{"compound": "CsCl-type ruthenium monosilicide", "space_group": "Pm-3m, cubic", "system": "vanadium replacing ruthenium, 1 in every 16 substituted", "method": "DFT (r2SCAN)", "cell length a [Å]": 2.913, "⟨dNN⟩ (dopant site, 8-fold coordination) [Å]": 2.482, "volume change per atom [%]": -0.027}
{"compound": "CaAsP₂", "space_group": "P-1, triclinic", "method": "hybrid DFT (HSE06)", "cell length a [Å]": 4.428, "cell length b [Å]": 6.617, "c lattice constant [Å]": 6.873, "D_calc [g cm⁻³]": 3.419, "average nearest-neighbor distance ⟨dNN⟩ [Å]": 2.401, "average distance from Ca to its 9 nearest neighbors [Å]": 3.140}
{"compound": "NiCo₃Ge₈", "space_group": "C2, monoclinic", "method": "DFT (r2SCAN)", "cell length a [Å]": 5.636, "cell length b [Å]": 10.78, "c lattice constant [Å]": 5.626}
{"compound": "RbSbS₂", "space_group": "P-1, triclinic", "system": "arsenic replacing sulfur (site 3 of 4), 1 in every 16 substituted", "method": "hybrid DFT (HSE06)", "cell length a [Å]": 6.668, "cell length b [Å]": 6.712, "c lattice constant [Å]": 12.24, "mean distance between the dopant and the closest atom [Å]": 2.616, "volume change per atom [%]": 2.592}
{"compound": "Y2C3N6", "space_group": "C2/m", "system": "Ge substituting for C (site 1 of 2), 1 in 9", "method": "hybrid DFT (HSE06)", "cell length a [Å]": 14.33, "cell length b [Å]": 3.753, "c lattice constant [Å]": 5.328, "⟨dNN⟩ (dopant site, 2-fold coordination) [Å]": 1.667, "volume change per atom [%]": 1.798}
{"compound": "SnHf₂Se₆", "space_group": "C2/m, monoclinic", "method": "r2SCAN+D3(BJ)", "cell length a [Å]": 14.05, "cell length b [Å]": 3.771, "c lattice constant [Å]": 9.130}
{"compound": "Cd3HgSe2Te2", "space_group": "Cmm2", "system": "Sb substituting for Te, 1 in 8", "method": "DFT (r2SCAN)", "cell length a [Å]": 8.939, "cell length b [Å]": 8.936, "c lattice constant [Å]": 6.407, "⟨dNN⟩ (dopant site, 4-fold coordination) [Å]": 2.747, "volume change per atom [%]": -0.229}
{"compound": "AlAu₂Ca", "space_group": "Cmcm, orthorhombic", "method": "DFT (r2SCAN)", "cell length a [Å]": 4.459, "cell length b [Å]": 7.734, "c lattice constant [Å]": 9.660, "D_calc [g cm⁻³]": 9.190, "average nearest-neighbor distance ⟨dNN⟩ [Å]": 2.775, "average distance from Ca to its 8 nearest neighbors [Å]": 3.101}
{"compound": "CuFeO", "space_group": "P4/nmm, tetragonal", "method": "rVV10", "remark": "not the ground state", "cell length a [Å]": 2.823, "c lattice constant [Å]": 8.256, "D_calc [g cm⁻³]": 6.836, "average nearest-neighbor distance ⟨dNN⟩ [Å]": 2.135, "average interlayer distance d [Å]": 8.256}
{"compound": "dicobalt boride (Co₂B)", "space_group": "I4/mcm, tetragonal", "system": "titanium replacing cobalt, 1 in every 16 substituted", "method": "DFT-PBEsol", "cell length a [Å]": 4.945, "c lattice constant [Å]": 4.202, "⟨dNN⟩ (dopant site, 15-fold coordination) [Å]": 2.482, "volume change per atom [%]": 2.131}
{"compound": "1T-vanadium disulfide", "space_group": "P-3m1, trigonal", "system": "antimony replacing sulfur, 1 in every 18 substituted", "method": "rVV10", "cell length a [Å]": 3.261, "c lattice constant [Å]": 5.878, "⟨dNN⟩ (dopant site, 3-fold coordination) [Å]": 2.862, "volume change per atom [%]": 2.195}
{"compound": "AuTiZr₂", "space_group": "P4/mmm, tetragonal", "method": "DFT (r2SCAN)", "cell length a [Å]": 3.148, "c lattice constant [Å]": 8.085}
{"compound": "Al₃Pd₂Co", "space_group": "P4/mmm, tetragonal", "system": "gold replacing cobalt, 1 in every 4 substituted", "method": "DFT (r2SCAN)", "cell length a [Å]": 3.014, "c lattice constant [Å]": 9.075, "⟨dNN⟩ (dopant site, 8-fold coordination) [Å]": 2.645, "volume change per atom [%]": 3.307}
{"compound": "TiSi₆C₇", "space_group": "Imm2, orthorhombic", "system": "germanium replacing silicon (site 1 of 3), 3.33% Ge doping", "method": "hybrid DFT (HSE06)", "cell length a [Å]": 3.107, "cell length b [Å]": 21.95, "c lattice constant [Å]": 4.399, "⟨dNN⟩ (dopant site, 4-fold coordination) [Å]": 1.959, "volume change per atom [%]": 0.516}
{"compound": "Ba6Ti6PO17", "space_group": "P1", "method": "DFT (r2SCAN)", "cell length a [Å]": 5.708, "cell length b [Å]": 5.850, "c lattice constant [Å]": 14.43}
{"compound": "6H-SiC", "space_group": "P63mc", "system": "Ir substituting for Si (site 2 of 3), 1 in 24", "method": "DFT (r2SCAN)", "cell length a [Å]": 3.091, "c lattice constant [Å]": 15.17, "⟨dNN⟩ (dopant site, 4-fold coordination) [Å]": 2.002, "volume change per atom [%]": 1.262}
{"compound": "SrBe2N2", "space_group": "I4/mcm", "experiment": "a = 5.621, c = 7.551 Å (diffraction)", "method": "hybrid DFT (HSE06)", "cell length a [Å]": 5.584, "c lattice constant [Å]": 7.556, "D_calc [g cm⁻³]": 3.769, "average nearest-neighbor distance ⟨dNN⟩ [Å]": 1.857, "minimum nearest-neighbour distance [Å]": 1.620}
{"compound": "SnAg₂BeS₄", "space_group": "I-42m, tetragonal", "method": "hybrid DFT (HSE06)", "cell length a [Å]": 5.253, "c lattice constant [Å]": 12.31, "D_calc [g cm⁻³]": 4.612, "average nearest-neighbor distance ⟨dNN⟩ [Å]": 2.278, "minimum nearest-neighbour distance [Å]": 2.135}
{"compound": "Mg4AuCu", "space_group": "I422", "system": "Ag substituting for Cu, 1 in 4", "method": "DFT (r2SCAN)", "cell length a [Å]": 6.504, "c lattice constant [Å]": 5.441, "⟨dNN⟩ (dopant site, 10-fold coordination) [Å]": 2.815, "volume change per atom [%]": 1.722}
{"compound": "VCr3", "space_group": "Cmcm", "method": "DFT (r2SCAN)", "cell length a [Å]": 5.721, "cell length b [Å]": 8.090, "c lattice constant [Å]": 4.050}
{"compound": "YPt6B2", "space_group": "P-31m", "system": "C substituting for B, 1 in 6", "method": "DFT (r2SCAN)", "cell length a [Å]": 5.550, "c lattice constant [Å]": 5.508, "⟨dNN⟩ (dopant site, 6-fold coordination) [Å]": 2.107, "volume change per atom [%]": -0.180}
{"compound": "Hf2NbVN4", "space_group": "P3m1", "method": "DFT (r2SCAN)", "cell length a [Å]": 3.015, "c lattice constant [Å]": 10.77}
{"compound": "BaNbRhAs2", "space_group": "I-4m2", "method": "DFT (r2SCAN)", "cell length a [Å]": 4.099, "c lattice constant [Å]": 13.59, "D_calc [g cm⁻³]": 7.026, "average nearest-neighbor distance ⟨dNN⟩ [Å]": 2.732, "minimum nearest-neighbour distance [Å]": 2.551}
{"compound": "ordered AlP₀.₅As₀.₅", "space_group": "C2/m, monoclinic", "system": "silicon replacing phosphorus, 1 in every 12 substituted", "method": "DFT (r2SCAN)", "cell length a [Å]": 13.21, "cell length b [Å]": 3.689, "c lattice constant [Å]": 6.397, "⟨dNN⟩ (dopant site, 6-fold coordination) [Å]": 2.574, "volume change per atom [%]": 0.504}